First-principles data

formula	symmetry	case	measured	method	remark	V/N [Å3/atom]
TaTlPb2O6	Fm-3m, no. 225	-	-	r2SCAN meta-GGA	-	14.4
rock-salt LaAs	Fm-3m	+1% uniaxial strain along [110]	unstrained LaAs (Fm-3m): volume = 28.72 Å³/atom (diffraction)	optB88-vdW	-	30.1
VCr3TaN5	Cm, no. 8	+3.6% uniaxial strain along [010]	-	MACE-MPA-0 (machine-learned potential)	-	9.1
SnZrSr2O6	Amm2, no. 38	at 2 GPa	-	DFT (PBEsol)	-	13.6
TaKO2S	P4mm, no. 99	-	-	DFT (PBE)	-	18.9
TiHf3Si8	C222, no. 21	+2% biaxial strain in the (001) plane	-	PET-MAD-S 1.6 (machine-learned potential)	-	16.0
Ti2ZrHfSi4	Pmmm, no. 47	-	-	DFT (PBEsol)	-	15.8
SnSi4C5	R3m, no. 160	+1.2% biaxial strain in the (10-10) plane	-	DFT-LDA	-	11.5
NbHfSTe3	P3m1	-	-	r2SCAN+rVV10	-	26.9
C14 Laves phase ThMn2	P63/mmc	-	-	DFT (PBEsol)	-	16.2
CuIn2	P-3m1	at 4 GPa	-	PBE+D3(BJ)	-	19.3
zinc monoxide	P4/nmm, no. 129	-	ZnO (P63mc): volume = 11.80 Å³/atom (diffraction)	DFT-LDA	doubtful: it relaxed to a cell whose proportions differ from the given one's by over 8%	10.4
MoW2TaS8	Pmm2, no. 25	+2.4% uniaxial strain along [100]	-	optB86b-vdW	-	18.5
zinc-blende carborundum	-	at 2 GPa	SiC (F-43m) at ambient pressure: volume = 10.35 Å³/atom (diffraction)	DFT (PBE)	-	10.4
Mg2CdSn5O8	Pm	-	-	r2SCAN+D3(BJ)	-	16.9
cubic cadmium(II) selenide	F-43m, no. 216	-	CdSe (P63mc): volume = 28.05 Å³/atom (diffraction)	PET-OMat-S (machine-learned potential)	-	29.9
γ-copper monobromide	F-43m, no. 216	+1% biaxial strain in the (111) plane	unstrained CuBr (F-43m): volume = 23.09 Å³/atom (diffraction)	PET-MAD-S 1.6 (machine-learned potential)	-	22.7
Zn2PbPSb	P4mm, no. 99	at 3 GPa	-	DFT-LDA	-	22.3
AlGaInSb3	P3m1, no. 156	+1.5% uniaxial strain along [1-100]	-	r2SCAN meta-GGA	-	31.4
hafnium zirconate	Pc, no. 7	-1.6% biaxial strain in the (001) plane	-	PET-OMAD-S (machine-learned potential)	-	10.8
InAlGa2Se6	Cm, no. 8	-	-	DFT (PBE)	-	26.7
GeSnO2	P4mm	-	-	r2SCAN+rVV10	-	15.3
SnTiSr2O6	I4/m, no. 87	-	-	DFT (PBE)	-	13.2
Ge2SiC	P-4m2, no. 115	-1% biaxial strain in the (001) plane	-	DFT (PBEsol)	-	16.2
Ni2Pt3Cu5	P2/m, no. 10	-	-	DFT-LDA	-	12.1
indium monoantimonide	P63/mmc, no. 194	-	InSb (F-43m): volume = 33.98 Å³/atom (diffraction)	PET-MAD-S 1.6 (machine-learned potential)	-	28.6
CdPbTe2O6	Pm, no. 6	-	-	DFT (PBEsol)	-	16.1
BaZnF4	Cmc21	-	volume = 14.85 Å³/atom (295 K, diffraction)	r2SCAN meta-GGA	-	14.8
Co2Ni2Cu	R3m	-	-	DFT-LDA	-	10.2
Ta2CuMn2O8	P-1, no. 2	-	-	PBE+U	-	12.7
C40 niobium disilicide	-	-2.4% biaxial strain in the (0001) plane	unstrained NbSi2 (P6222): volume = 14.60 Å³/atom (diffraction)	MACE-MPA-0 (machine-learned potential)	-	14.2
GeSiC2	P3m1	+3.6% biaxial strain in the (11-20) plane	-	GFN1-xTB (tight binding)	-	12.5